Simulation summary

(11-20)-oriented rhombohedral CoCu surface (space group R-3m, rhombohedral), 7.5 Å thin film by PBE => net spin moment 0.86 Bohr magnetons per atom
monoclinic BiSbTe3 (space group Cm, monoclinic), two-dimensional (2D) nanosheet, 1-layer-thick film by PBE+D3(BJ) (remark: doubtful) => ionisation energy 4.22 eV
HfRe2S3Se3, two-dimensional (2D) nanosheet by PBEsol => ΔE_f -0.80 eV/atom
Mo (space group Im-3m), (001) surface, 12.6 Å film by PBE => density of states N(E) averaged over approximately E_F ± 0.2 eV 0.858 states/eV per atom
(010)-oriented orthorhombic CoNiGeSi surface (space group Pmc2_1, orthorhombic), 5.8 Å thin film by PBEsol => average nearest-neighbor distance 2.244 Å, distance between the top and bottom atomic planes of the slab 4.496 Å, shortest interatomic contact 2.213 Å
cubic RuGe (space group Pm-3m, cubic) by r²SCAN => volume per atom 13.6 Å³ per atom
monoclinic Ge3Si3P4As2 (space group Cm, monoclinic) by PBE+D3(BJ) => avg. interlayer spacing 6.319 Å
Ge2SSe, two-dimensional (2D) nanosheet by HSE03 => theoretical largest energy gap near the Fermi level 1.297 eV, theoretical HOMO-LUMO energy gap ΔE_HL 1.297 eV
(11-20)-oriented rhombohedral ScIn2GaN4 surface (space group R-3m, rhombohedral), 6.4 Å thin film by r²SCAN => electron work function 4.68 eV
Hf4CN (space group Cmmm), (100) surface, 7.6 Å film by PBE => electron work function 3.62 eV
monoclinic PtNiGeSi (space group P2_1/m, monoclinic) by PBE => ΔE_f -0.48 eV/atom
trigonal SrZn2P2 (space group P-3m1, trigonal), neutral vacancy on the Sr sublattice, 30-atom cell, chemical potentials of the pure elements by PBEsol => defect formation enthalpy ΔH_f 4.38 eV
(10-10)-oriented hexagonal ZnTe surface (space group P6_422, hexagonal), 13.5 Å thin film by HSE06@PBE => theoretical lowest direct bandgap 1.467 eV; vs measured: bulk ZnTe (F-43m): band gap = 2.26 eV
trigonal TiMoS2Te2 (space group P3m1, trigonal), Sc incorporated on the Ti sublattice, site fraction 1/4 by LDA => density of states N(E) averaged over approximately E_F ± 0.4 eV 0.403 states/eV per atom
(001)-oriented orthorhombic Ti2MoSi6 surface (space group C222, orthorhombic), 6.5 Å thin film by PBEsol => γ_surf 2.18 J m⁻²
(010)-oriented hexagonal TiTaSi2 surface (space group P-6m2, hexagonal), 8.7 Å thin film by PBEsol => electron work function 3.62 eV
RuIr (space group P4/mmm), (110) surface, 9.6 Å film by PBEsol (remark: doubtful: it includes the strain energy of another functional's geometry) => γ_surf 3.55 J m⁻²
HfSTe (space group P3m1), sheet, 2 layers by optB86b-vdW (remark: doubtful) => electron work function 4.80 eV
rhombohedral Li2TaNbO6 (space group R3, rhombohedral) by HSE06 => theoretical E_gap 5.00 eV
TiMo2Si6 (space group C222), (001) surface, 6.5 Å film by PBE => density of states N(E) averaged over approximately E_F ± 0.2 eV 0.552 states/eV per atom
antifluorite Ir2P, neutral vacancy on the Ir sublattice, 24-atom simulation cell, P-rich chemical potentials by MACE-MPA-0 (machine-learned potential) => defect formation enthalpy ΔH_f 0.36 eV
wurtzite BAs, neutral vacancy on the B sublattice, 36 atoms per supercell by PBEsol => average nearest-neighbor outward relaxation at the defect site -0.037 Å, maximum change in position of a host atom 0.084 Å
(11-20)-oriented wurtzite CdTe surface, 4.7 Å thin film by PBEsol => ionisation energy 5.63 eV; vs measured: CdTe (F-43m): ionisation energy = 5.9 eV (photoemission threshold)
4H-SnS2, two-dimensional (2D) nanosheet, N = 2 layers by PBE+D3(BJ) => cleavage energy 0.33 J m⁻²
(100)-oriented tetragonal MgPbO2 surface (space group P4/nmm, tetragonal), 8.0 Å thin film by PBEsol => theoretical E_gap 1.76 eV
Ti2Cl3Br3, Ru incorporated on the Ti sublattice in a sheet, site fraction 1/8 by PET-OMat-S (machine-learned potential) => energy of substitution 3.65 eV
orthorhombic KMgP (space group Cmme, orthorhombic), neutral Cu at an interstitial site, biaxial ε_∥ = -4.5%, (110) plane in the ordered lattice's basis, cell size 24 atoms by AM05 (remark: doubtful) => total spin moment m_s of the cell 0.914 μ_B
SnGeSi4 (space group Imm2), (100) surface, 8.1 Å film, hydrogen-capped by PBEsol => ionisation energy 4.44 eV
hexagonal HfZrAs2 (space group P-6m2, hexagonal) by PBEsol => density of states N(E) averaged over approximately E_F ± 0.4 eV 0.338 states/eV per atom
3R-WS2 (space group R3m, rhombohedral), two-dimensional (2D) nanosheet, N = 3 layers by HSE06@PBE (remark: doubtful) => E_vac − E_CBM 3.57 eV
CdI2-type MgBr2 (space group P-3m1, trigonal), two-dimensional (2D) nanosheet, N = 3 layers by r²SCAN+D3(BJ) => E_vac − E_CBM 2.23 eV
hexagonal Li2SO (space group P6_3mc, hexagonal) by PBEsol => theoretical E_gap 0.00 eV